First-principles data

formula, symmetry, system, functional, remark, result, experiment
rock-salt europium monoxide, -, -, vdW-DF-cx, -, magnetic moment per atom 3.46 μB per atom, saturation moment per atom = 3.4 μB (ground state)
Heusler Co2FeGe, -, -, "PET-OMATPES (a learned potential that was trained on r²SCAN), at its own relaxed structure and not DFT's", -, formation energy from the elements -0.23 eV/atom, "formation enthalpy = -46.39 kJ/mol (powder, 298 K, high-temperature direct synthesis calorimetry)"
zirconium silicate (ZrSiO4), "I41/amd, tetragonal", -, r²SCAN+rVV10, -, elastic tensor component C33 484 GPa; elastic tensor component C44 111 GPa; elastic tensor component C66 48.3 GPa, "C33 = 489.6 GPa (zircon), C44 = 113.6 GPa (ultrasonic pulse superposition and phase comparison), C66 = 49 GPa (single crystal, 295 K, adiabatic)"
L12 FePd3, -, -, BLYP, -, V/N 15.6 Å^3/atom, -
antifluorite Li2Se, Fm-3m, -, r²SCAN+rVV10, -, computed band gap 3.40 eV, -
L12 scandium trialuminide, -, -, r²SCANh, -, aggregate shear modulus 82.4 GPa; effective isotropic Young modulus Y 192 GPa; Poisson's ratio (polycrystalline average) 0.166; elastic tensor component C11 204 GPa; elastic tensor component C12 41.9 GPa; elastic tensor component C13 41.9 GPa, "shear modulus = 68 GPa, Young's modulus = 166 GPa (L1_2, 298 K), Poisson's ratio = 0.201"
A15 Ti3Ir, -, -, SCAN, -, V/N 15.4 Å^3/atom, volume = 15.71 Å³/atom (diffraction)
chalcopyrite copper gallium sulfide, -, -, OFR2, -, elastic tensor component C33 123 GPa; elastic tensor component C44 51.4 GPa; elastic tensor component C66 51.8 GPa, -
β-brass (CuZn), Pm-3m, -, HSE06, -, bulk elastic modulus 112 GPa, "bulk modulus = 116.2 GPa (298 K, adiabatic)"
BiMn2O5, Pbam, -, rVV10, -, elastic tensor component C33 269 GPa; elastic tensor component C44 76.6 GPa; elastic tensor component C66 66.6 GPa, -
TiNiSb, "F-43m, cubic", at the r²SCAN equilibrium geometry, HISS, -, computed band gap 0.00 eV, -
chromium(II) sulfide (CrS), "C2/c, monoclinic", -, PBEsol, -, V/N 12.9 Å^3/atom, CrS (P63/mmc): volume = 14.81 Å³/atom (diffraction)
MAX-phase Ti2GaN, -, -, vdW-DF2, -, aggregate shear modulus 91.3 GPa; effective isotropic Young modulus Y 223 GPa; Poisson's ratio (polycrystalline average) 0.222; elastic tensor component C11 251 GPa; elastic tensor component C12 65.5 GPa; elastic tensor component C13 84.1 GPa, -
Sr2Bi2O5, Pnma, -, rVV10, -, formation energy from the elements -2.13 eV/atom, -
magnesium chromite (MgCr2O4), "Cmcm, orthorhombic", -, SCAN, -, formation energy from the elements -2.63 eV/atom, "MgCr2O4 (Fd-3m): formation enthalpy = -1784 kJ/mol (298.15 K, assessed experimental thermochemistry)"
lanthanum copper oxyselenide (LaCuOSe), "P4/nmm, tetragonal", -, RPBE, -, formation energy from the elements -1.91 eV/atom, -
chalcopyrite silver gallium sulfide, -, -, optB88-vdW, without LO-TO splitting, highest phonon wavenumber at q = 0 (without LO–TO splitting) 339 cm^-1, highest zone-centre phonon = 368.3 cm⁻¹ (E(TO) mode)
B2 MgAg, "Pm-3m, cubic", -, OFR2, -, a-axis lattice constant 3.273 angstrom, "a = 3.31 Å (β, cP2)"
Heusler Ni2HfAl, -, -, rVV10, -, magnetic moment per atom 0.00 μB per atom, -
Zn3In2S6, "P3m1, trigonal", -, r²SCAN+rVV10, -, a-axis lattice constant 3.859 angstrom; lattice constant c 18.157 angstrom, "a = 3.87, c = 18.9 Å (diffraction)"
lanthanum oxybromide (LaOBr), "P4/nmm, tetragonal", at the r²SCAN equilibrium geometry, B3LYP, it relaxed far from the starting structure, computed band gap 5.70 eV, "band gap = 5.35 eV (powder, diffuse reflectance)"
CaMg2Bi2, "P-3m1, trigonal", -, BLYP, -, formation energy from the elements -0.66 eV/atom, -
zirconium nickel tin half-Heusler, -, -, PBE, -, formation energy from the elements -0.69 eV/atom, -
antifluorite magnesium germanide, "Fm-3m, cubic", -, optB86b-vdW, -, computed band gap 0.21 eV, "band gap = 0.54 eV (antifluorite, 298 K)"